[PET-OMAD-S (machine-learned potential)] defect chalcopyrite In₂ZnSe₄: volume = 26.5 Å³ per atom [lab value: volume = 26.60 Å³/atom (diffraction)]